Task: estimate the r2SCAN+D3(BJ) result for MgZnO2 (P-6m2).
Answer: calculated Eg (direct) 2.586 eV
Measurements on MgZnO2 (alloy, P63mc) find a band gap of 4.5 eV (film).

Q: What does HSE06 give for SrPbBr4 (P4/nmm)?
A: The calculated Eg (direct) is 3.831 eV.

Task: estimate the PW91 result for ZrO2 (zirconium oxide) (Pbcn) (at the lattice parameters of TiO2).
Answer: calculated Eg (direct) 4.191 eV
In the lab, unstrained ZrO2 (monoclinic, P21/c) shows a smallest direct gap of 5.3 eV (electron energy loss spectroscopy).

Task: estimate the PBE0@PBE result for InGaSSe (P3m1) (-2.4% biaxial strain in the (0001) plane).
Answer: calculated Eg (direct) 2.473 eV

Task: estimate the r2SCAN+D3(BJ) result for AlCl3 (aluminum trichloride) (C2/m) (+0.5% axial strain in the [010] direction).
Answer: calculated Eg (direct) 5.852 eV

Q: What does HSE06 give for GaInN2 (P3m1)?
A: The calculated Eg (direct) is 1.256 eV.
As measured, In0.5Ga0.5N (alloy, wurtzite, P63mc) has a band gap of 1.75 eV (film, 295 K, optical absorption).

Q: What does GGA-PBE give for AlTaO4 (aluminium tantalate) (I-4m2) (ε_biax = -3% in the (001) plane)?
A: The calculated Eg (direct) is 2.369 eV.

Q: What does GGA-PBEsol give for orthorhombic lanthanum scandate?
A: The calculated Eg (direct) is 3.935 eV.
In experiments on it, the band gap is 6.0 eV (onset of optical conductivity).

Q: What does GLLB-SC give for Mg2TiGeO6 (R3) (-3% biaxial strain in the (0001) plane)?
A: The calculated Eg (direct) is 6.019 eV.

Task: estimate the rev-vdW-DF2 result for Sc2Ge2Te5 (P-3m1) (+1% biaxial strain in (11-20), no Poisson relaxation).
Answer: calculated Eg (direct) 0.809 eV

Task: estimate the r2SCAN0 result for SrTiO3 (P4/mbm).
Answer: calculated Eg (direct) 4.518 eV
Experimentally, SrTiO3 (cubic perovskite, Pm-3m) has a smallest direct gap of 3.77 eV (single crystal, 300 K, spectroscopic ellipsometry).

Task: estimate the PBE0 result for LiAgSe (P4/nmm) (+1% biaxial strain in the (001) plane).
Answer: calculated Eg (direct) 2.522 eV